Simulation summary

1. rock-salt ScSe [Fm-3m]: vdW-DF-cx ΔEf -1.68 eV atom⁻¹
2. Pd3Al2GaO6 [C2/m]: HSE06 ΔEf -1.88 eV atom⁻¹
3. Au3Ag4 [Immm]: LDA (remark: doubtful: it includes the strain energy of another functional's geometry) ΔEf -0.03 eV atom⁻¹
4. NaK2F3 [I4/mmm]: SCAN (remark: doubtful: it includes the strain energy of another functional's geometry) ΔEf -2.87 eV atom⁻¹
5. WNb2S2Se4 [P3m1]: HSE06 (remark: doubtful: it includes the strain energy of another functional's geometry) ΔEf -0.76 eV atom⁻¹
6. Pt4GaSi [P4/mmm]: MS-PBEl ΔEf -0.66 eV atom⁻¹
7. Cr2CSn [P63/mmc]: SevenNet-0 (machine-learned potential) ΔEf -0.03 eV atom⁻¹
8. SnZr2S2Se4 [C2]: rVV10 ΔEf -1.03 eV atom⁻¹
9. ordered In0.5Al0.25Ga0.25Sb0.25As0.75 [Cm]: r²SCAN+SOC ΔEf -0.38 eV atom⁻¹
10. Mg3ZnZr4Rh4 [I4mm]: PBEsol ΔEf -0.52 eV atom⁻¹
11. CaNb2O6 [C2/m]: HSE06 ΔEf -2.97 eV atom⁻¹; vs observed: CaNb2O6 (Pbcn): formation enthalpy -2664 kJ/mol (powder, 298.15 K)
12. MgCd2Ti3Ru3Ir3 [Imm2]: PBEsol ΔEf -0.33 eV atom⁻¹